DFT results

According to PET-MAD-S 1.6 (machine-learned potential), SnHfSr2O6 in P4/mmm has a mean atomic volume of 13.7 Å^3/atom.

At the r2SCAN level, 2H-germanium shows a mean atomic volume of 22.9 Å^3/atom. Experiment gives Ge (Fd-3m) a volume of 22.63 Å³/atom (diffraction).

At the LDA level, FeCuI4 in Cm (-3% (001) biaxial strain) shows a mean atomic volume of 26.5 Å^3/atom.

At the PBE level, Ti4Si3Ge in P2/m shows a mean atomic volume of 15.1 Å^3/atom.

According to LDA, AsPS4 in I-4 has a mean atomic volume of 22.1 Å^3/atom.

At the PBE level, sodalite-type C4A3 shows a mean atomic volume of 15.2 Å^3/atom. Experiment gives Ca4Al6O13 (I-43m) a volume of 15.12 Å³/atom (diffraction).

At the vdW-DF2 level, AuCoSb4 in C2/m shows a mean atomic volume of 27.9 Å^3/atom.

According to PBE+D3(BJ), germanium disulphide in P42/nmc has a mean atomic volume of 21.9 Å^3/atom. Experiment gives GeS2 (I-42d) a volume of 22.88 Å³/atom (diffraction).

According to r2SCAN, β-quartz silicon(IV) oxide has a mean atomic volume of 13.6 Å^3/atom. As measured, it has a volume of 13.23 Å³/atom (diffraction).

According to PBE+U, tetrapotassium divanadate in C2/m has a mean atomic volume of 18.5 Å^3/atom.

At the PBE level, Al5GaPAs5 in P3m1 (-1.5% (0001) biaxial strain) shows a mean atomic volume of 18.1 Å^3/atom.

According to PET-MAD-S 1.6 (machine-learned potential), Au2CuAl in P-6m2 (at 4 GPa) has a mean atomic volume of 15.2 Å^3/atom.

According to PET-OMat-S (machine-learned potential), MgLuIn3Al3 in P-4m2 has a mean atomic volume of 21.4 Å^3/atom.

At the PET-OMat-S (machine-learned potential) level, BiIn2Cu2 in P3m1 shows a mean atomic volume of 21.8 Å^3/atom.

At the PET-OMAD-S (machine-learned potential) level, KAlF4 in I-4m2 shows a mean atomic volume of 15.5 Å^3/atom. Experiment gives KAlF4 (P4/mbm) a volume of 13.06 Å³/atom (diffraction).

According to PBE, Zn2SeTe in P-4m2 has a mean atomic volume of 26.8 Å^3/atom.

According to MACE-MPA-0 (machine-learned potential), lanthanum orthotellurate in R-3 has a mean atomic volume of 15.0 Å^3/atom.

At the PBE+D3(BJ) level, TaAsBr in R3m (at 1 gigapascals) shows a mean atomic volume of 20.2 Å^3/atom.

According to PET-MAD-S 1.6 (machine-learned potential), Pb2Cs2Br3I3 in Pmm2 has a mean atomic volume of 46.5 Å^3/atom.

At the PBE level, AlYN2 in R-3m shows a mean atomic volume of 11.6 Å^3/atom.

At the PET-OMat-S (machine-learned potential) level, IrMo3O8 in R-3 (-0.8% (0001) biaxial strain) shows a mean atomic volume of 10.6 Å^3/atom.

At the LDA level, α-Sn in Fd-3m shows a mean atomic volume of 33.0 Å^3/atom. Experimentally, it has a volume of 34.19 Å³/atom (diffraction).

At the PET-OMAD-S (machine-learned potential) level, SiGa in P63mc (at 2 gigapascals) shows a mean atomic volume of 20.3 Å^3/atom.

At the PBE+D3(BJ) level, ZrSrC2I2 in Cm (+1.6% (001) biaxial strain) shows a mean atomic volume of 24.8 Å^3/atom.

According to r2SCAN, Mo in Im-3m has a mean atomic volume of 15.7 Å^3/atom. Experiment gives it a volume of 15.57 Å³/atom (diffraction).

At the PBE level, Co4YLu in F-43m shows a mean atomic volume of 15.0 Å^3/atom.

At the PBE level, PdCuAuSn in Pmm2 (-2.4% biaxial strain in the (100) plane) shows a mean atomic volume of 16.7 Å^3/atom.

According to MACE-MPA-0 (machine-learned potential), bcc columbium (at 6 gigapascals) has a mean atomic volume of 17.6 Å^3/atom. Experiment gives Nb (Im-3m) at ambient pressure a volume of 18.07 Å³/atom (diffraction).

According to r2SCAN, Al2Ni in I4/mmm has a mean atomic volume of 13.0 Å^3/atom.

According to PBE+D3(BJ), face-centered tetragonal indium metal (+2.4% (001) biaxial strain) has a mean atomic volume of 26.9 Å^3/atom. In experiments on unstrained In (I4/mmm), the volume is 26.02 Å³/atom (diffraction).

According to PBEsol, CsAlSiO4 in Pna21 has a mean atomic volume of 16.4 Å^3/atom. Experiment gives it a volume of 16.22 Å³/atom (diffraction).

According to r²SCAN+D3(BJ), In3TeSeS in Cm (at 1.5 gigapascals) has a mean atomic volume of 29.4 Å^3/atom.